Calculated properties

Compound; Symmetry; System; Functional; Remark; Result; expt.
tetragonal CsHBr2; No. 140; [110], [001] shear strain component = +2.25%; PBEsol; -; mean electron effective mass 0.35 electron masses; -
hcp argon; -; -; HSE06+D3; doubtful; hole mass (harmonic mean over directions) 3.722 m_e; -
orthorhombic ZrPtSi; No. 62; ε_[001] = -1%, uniaxial; PET-OMat-S+D3(BJ) (machine-learned potential); -; volume 15.9 Å³ per atom; unstrained ZrPtSi (Pnma): volume 16.17 Å³/atom (295 K, diffraction)
tetragonal carbon disulfide; No. 136; -; LDA; doubtful; hole mass (harmonic mean over directions) 0.969 m_e; -
Hf2RuPdP2; Ama2; -; WC; doubtful: it includes the strain energy of another functional's geometry; formation energy -0.80 eV per atom; -
rhombohedral GdYP2; No. 166; -; PET-OMat-S (machine-learned potential); -; formation energy -1.64 eV per atom; -
Al2S3; I41md; -; PBEsol; -; volume 23.6 Å³ per atom; -
tetragonal Sc2FeTl4Sn2; No. 139; -; PBEsol; doubtful; spin polarisation near the Fermi level -38.16 %; -
tetragonal SrCu; No. 139; -; HSE06; -; theoretical band gap 0.00 eV; -
monoclinic MnWSe4; No. 13; -; PET-OMat-S (machine-learned potential); without LO-TO splitting; highest zone-center phonon frequency 266 cm⁻¹; -
monoclinic nickel germanide; No. 12; +1% biaxial strain parallel to (001); HSE06; -; volume 13.3 Å³ per atom; unstrained NiGe (Pnma): volume 13.40 Å³/atom (diffraction)
tetragonal TiMn2In; No. 123; in the unit cell of TiMn2Al; PBEsol; doubtful; "mean distance to the nearest neighbour 2.549 Å; mean distance from the In site to its 8 nearest neighbours 2.549 Å"; -
monoclinic Pb3GeSe4; No. 6; ordered, space group P1; r2SCAN+rVV10; -; energy relative to the Pm order 0.000 meV/atom; -
ferroelectric lithium tantalate; No. 161; -; PBEsol; -; "lowest optical phonon at the zone centre (negative if imaginary) 140.7 cm⁻¹; mean electronic relative permittivity 5.187; long-wavelength refractive index (mean over directions) 2.278; birefringence (extraordinary less ordinary index) 0.032"; electronic permittivity 4.527 (single crystal, along c, 300 K, polarized infrared reflectivity), refractive index 2.176 (trigonal, at 633 nm), size of the birefringence 0.006 (single crystal, at 589 nm)
tetragonal In2Au2Sn3; No. 139; ε_[010] = +1.5%, uniaxial; PBEsol; -; density of states within about 0.2 eV of the Fermi level 0.420 states/eV per atom; -
monoclinic VNi5; No. 12; -; HSE06; -; formation energy 0.00 eV per atom; -
SnPt4S7Se3; P3m1; -; r2SCAN+rVV10; -; "lattice constant a 3.625 Å; lattice constant c 26.74 Å; density 7.425 g/cm³; mean distance to the nearest neighbour 2.458 Å"; -
hexagonal Ta2MoCrN4; No. 187; -; SevenNet-l3i5 (machine-learned potential); -; "elastic constant C11 387.3 GPa; elastic constant C12 199.4 GPa; elastic constant C13 237.7 GPa; elastic constant C33 566.8 GPa; elastic constant C44 -1.74 GPa"; -
monoclinic Al8PAs3Sb4; No. 5; -; MACE-MPA-0 (machine-learned potential); -; bulk modulus 63 GPa; -
Y2Mn3CrSi4; P-4m2; -; SevenNet-l3i5 (machine-learned potential); without LO-TO splitting; highest zone-center phonon frequency 394 cm⁻¹; -
monoclinic Ba2BiSbO6; No. 8; -; rSCAN; doubtful: it includes the strain energy of another functional's geometry; formation energy -2.18 eV per atom; -
orthorhombic Li2SnS2Se; No. 36; -; BEEF-vdW; -; volume 23.9 Å³ per atom; -
C20H8N2S4; P21; at 4.5 GPa; r2SCAN+D3(BJ); -; volume 9.9 Å³ per atom; C20H8N2S4 (P21) at ambient pressure: volume 12.16 Å³/atom (298 K, diffraction)
cubic TaFe4Zn; No. 216; -; AM05; -; "density of states within about 0.2 eV of the Fermi level 0.730 states/eV per atom; spin polarisation near the Fermi level 8.97 %; largest spin moment on one atom 1.664 μB"; -
rhombohedral Ca2Ni3As; No. 166; -; PBEsol; -; density of states within about 0.2 eV of the Fermi level 0.552 states/eV per atom; -
Lu2S3; R-3m; -; N12-SX; -; theoretical band gap 2.97 eV; Lu2S3 (R-3c): band gap 3.44 eV (295 K, optical absorption edge)
L10 AuCu; P4/mmm; -; HSE06; doubtful: it relaxed to a cell whose proportions differ from the given one's by over 8%; volume 14.8 Å³ per atom; volume 14.39 Å³/atom (diffraction)
CuCN; P6mm; on the lattice of AuCN; HSE06+D3; -; "hole mass (harmonic mean over directions) 2.171 m_e; median energy of the optical transitions 8.263 eV"; -
tetragonal Sc8Si; No. 139; in the unit cell of Hf8Si; PBEsol; -; "density of states within about 0.2 eV of the Fermi level 1.658 states/eV per atom; shear modulus (Hill average) 32.90 GPa; Young's modulus (Hill average) 86.76 GPa; elastic constant C11 126.9 GPa; elastic constant C12 44.65 GPa; elastic constant C13 67.52 GPa"; -
tetragonal Ca3CuN2O; No. 123; +3% axial strain along [001] at fixed cross-section; SevenNet-l3i5 (machine-learned potential); -; "energy relative to the unstrained cell 6.415 meV/atom; uniaxial stress, positive in tension 4.207 GPa"; -
monoclinic Ge3Si7; No. 8; -; PBEsol; -; formation energy 0.02 eV per atom; -
2H delafossite copper gallium oxide; -; ε_[0001] = +1%, uniaxial; mBJ; -; mean electron effective mass 0.55 electron masses; -